Calculated properties

## Fe2La3O7 in I4/mmm
r²SCAN+rVV10 results
net magnetic moment μ: 0.71 μ_B/atom

## Sr2SnO4 in P42/ncm, +3.6% biaxial strain in the (001) plane
DFT (r2SCAN) results
lattice strain Δd/d0 of the (001) planes: -2.848 %

## C12Cl8AuN5O3 in C2
SevenNet-l3i5+D3(BJ) (machine-learned potential) results
remark: without LO-TO splitting
top zone-centre optical mode: 2336 cm⁻¹

## In2CdCu2Se5 in Cm, +1.6% biaxial strain in the (001) plane
DFT (PBEsol) results
mean atomic volume: 25.1 Å^3/atom

## Os6BSi2 in P-62m
hybrid DFT (HSE06) results
remark: without LO-TO splitting
top zone-centre optical mode: 675 cm⁻¹

## Mn4N in Pm-3m, -1.5% biaxial strain in the (110) plane
hybrid DFT (HSE06) results
net magnetic moment μ: 2.58 μ_B/atom
measured: unstrained Mn4N (Pm-3m): saturation moment per atom 0.2 μB (0 K)

## Co2Zr3Sc2 in C2/m, at 3 GPa
DFT (PBEsol) results
density of states N(E) averaged over approximately EF ± 0.2 eV: 1.095 states/eV per atom

## orthorhombic beryllium silicon nitride, -2.4% uniaxial strain along [010]
DFT (PBEsol) results
lattice parameter along the a axis: 5.003 Å
b-axis length: 5.606 Å
c-axis lattice parameter: 4.689 Å
density ρ: 3.288 g/cc
⟨dNN⟩: 1.736 Å
d_min(N–first shell): 1.734 Å
measured: BeSiN2 (Pna21): a = 4.977, b = 5.747, c = 4.674 Å (diffraction, on the paper's own axes); unstrained BeSiN2 (Pna21): density 3.24 g/cm³ (298 K, X-ray)